DFT results

DFT-PBEsol run on NiTi, film with its surfaces parallel to the (010) planes, thickness ~10 Å, Pd replacing the outermost Ni atoms finished: work function = 4.58 eV
TPSS run on KLaTi2O6 (P4/mmm), N dopant on an O site (site 2 of 3), with 16.7% nitrogen finished: net spin moment of the cell = 1 μB, largest spin moment on one atom = 0.510 μB
DFT-PBE run on Hf3GeO8 (P-43m), Y dopant on a Hf site, 1/6 substitution finished: largest spin moment on one atom = 0.086 μB
DFT-PBE run on CoPtSi4(11-20) (R-3m), slab thickness = 5.8 Å finished: mean distance to the nearest neighbour = 2.312 Å, distance between the film's outermost nuclei = 4.015 Å, shortest distance between two atoms = 2.269 Å
DFT (LDA) run on Mo2Se3Te (P3m1), neutral interstitial Cu atom, 24-atom host supercell, chemical potentials taken from the elemental phases (remark: doubtful: it includes the strain energy of another functional's geometry) finished: formation energy = 1.43 eV
DFT-PBE run on AgO4I (I-42m) finished: volume = 17.1 Å³/atom [experimental value: AgO4I (I41/a): volume = 14.51 Å³/atom (diffraction)]
DFT-PBE run on Si (I-43m), neutral Si vacancy (site 3 of 4), 46-atom cell (remark: doubtful) finished: net spin moment of the cell = 0.215 μB, largest spin moment on one atom = 0.016 μB
MACE-MPA-0 (machine-learned potential) run on CsCl-type LaHg (Pm-3m), (110) surface, 13.8 Å film finished: surface energy = 0.64 J/m2
PBE+D3(BJ) run on Sr2AsF (P4/mmm), Se substituting for As, under -3% of biaxial strain in the (001) plane (on the ordered crystal's own axes), 1 in 8 (remark: doubtful: it includes the strain energy of another functional's geometry) finished: substitution energy = -0.67 eV
DFT-PBEsol run on Hf4N3 (I4/mmm), (100) surface, 9.1 Å film finished: density of states within about 0.2 eV of the Fermi level = 0.586 states/eV per atom
DFT-PBE run on Sc4Se2Te3S, ultrathin sheet (remark: doubtful) finished: ionization potential = 5.42 eV
MACE-MPA-0 (machine-learned potential) run on SnSi2CGe2 (Imm2) (remark: doubtful: it relaxed to a cell whose proportions differ from the given one's by over 8%) finished: bulk modulus = 79 GPa
DFT-PBE run on TiW2(100) (C2/m), slab thickness = 7.8 Å finished: mean distance to the nearest neighbour = 2.650 Å, distance between the film's outermost nuclei = 6.537 Å, shortest distance between two atoms = 2.509 Å
DFT (r2SCAN) run on Ag3Al (Pmmn) finished: density of states within about 0.2 eV of the Fermi level = 0.295 states/eV per atom
DFT (LDA) run on zinc-blende iron mononitride(110) (F-43m), slab thickness = 10.3 Å (remark: doubtful) finished: density of states within about 0.2 eV of the Fermi level = 0.714 states/eV per atom
PBE+D3(BJ) run on PbZnTe2 (P63mc), ultrathin sheet, 2-layer stack (remark: doubtful) finished: ionization potential = 4.97 eV
DFT-PBE run on YCu(110) (Pm-3m), slab thickness = 7.4 Å finished: surface energy = 1.09 J/m2
DFT-PBE run on HgSbS2Cl (Pnma) finished: volume = 25.4 Å³/atom
SevenNet-0+D3(BJ) (machine-learned potential) run on ZB indium monoarsenide, neutral interstitial Cu atom, In-rich limit, 32-atom supercell finished: formation energy = 1.31 eV
DFT-PBE run on HfSnO4 (P2/c), (001) surface, 10.6 Å film finished: mean distance to the nearest neighbour = 2.065 Å, distance between the film's outermost nuclei = 8.915 Å, shortest distance between two atoms = 2.061 Å
r2SCAN+rVV10 run on layered hexagonal aluminium nitride(10-10) (P63/mmc), slab thickness = 14.3 Å (remark: doubtful: it includes the strain energy of another functional's geometry) finished: surface energy = 2.34 J/m2
DFT (r2SCAN) run on wurtzite gallium monoarsenide(11-20) (P63mc), slab thickness = 6.0 Å (remark: doubtful: it includes the strain energy of another functional's geometry) finished: surface energy = 0.67 J/m2 [experimental value: GaAs (F-43m): surface energy = 0.73 J/m² (single crystal, (110) face, indentation bend fracture)]
DFT (r2SCAN) run on Li2AgSn (Fm-3m), neutral Ag-on-Sn antisite defect, 32 atoms per supercell finished: density of states within about 0.4 eV of the Fermi level = 0.287 states/eV per atom
PW91 run on ZnBi2Te4 (R-3m), ultrathin sheet, 1-layer-thick film finished: electron affinity = 4.49 eV